Calculated properties

Calculations on Pt3Pd (I4/mmm, tetragonal) ((001) plane strained biaxially by +3%) with PET-OMAD-S (machine-learned potential) yield an atomic volume of 15 Å^3/atom.
Calculations on Lu2RuAgC (P4/mmm, tetragonal) with DFT-r2SCAN yield an atomic volume of 18 Å^3/atom.
With MACE-MPA-0 (machine-learned potential), we obtain for BaCuSn3 (I4mm, tetragonal) ((100) plane strained biaxially by +0.5%) an atomic volume of 28 Å^3/atom.
With DFT-r2SCAN, we obtain for ZrHfN2 (R-3m, rhombohedral) an atomic volume of 12 Å^3/atom.
Calculations on AsSeBr (P21/m) with rVV10 yield an atomic volume of 27 Å^3/atom.
Calculations on CH3Cl (Cmc21, orthorhombic) (at 6 GPa) with PBEsol+D3(BJ) yield an atomic volume of 8 Å^3/atom.
Calculations on Al2AuCu9 (P-3m1, trigonal) with DFT-r2SCAN yield an atomic volume of 12 Å^3/atom.
Calculations on Ba2SF2 (P-3m1, trigonal) with DFT-PBEsol yield an atomic volume of 24 Å^3/atom.
Calculations on Hf4PdHg (P4/mmm) with DFT-r2SCAN yield an atomic volume of 20 Å^3/atom.
Calculations on ZnAu3 (Pm-3m, cubic) with HSEsol yield an atomic volume of 16 Å^3/atom. In experiments on ZnAu3 (Cmce), the volume is 16.26 Å³/atom (diffraction).
Calculations on Ge2SiN4 (R3m, rhombohedral) with DFT-r2SCAN yield an atomic volume of 9 Å^3/atom.
Calculations on HfAuZn2 (Fm-3m, cubic) with DFT-PBEsol yield an atomic volume of 16 Å^3/atom.
Calculations on Mg2RhAl3 (R-3m, rhombohedral) with vdW-DF-cx yield an atomic volume of 17 Å^3/atom.
With r2SCAN+rVV10, we obtain for GeSe2 (P63mc, hexagonal) an atomic volume of 23 Å^3/atom.
Calculations on In5P4Sb (I-4m2, tetragonal) with PET-OMat-S (machine-learned potential) yield an atomic volume of 28 Å^3/atom.
With PET-OMat-S (machine-learned potential), we obtain for hexagonal PdTe an atomic volume of 22 Å^3/atom. In experiments on PdTe (P63/mmc), the volume is 21.17 Å³/atom (diffraction).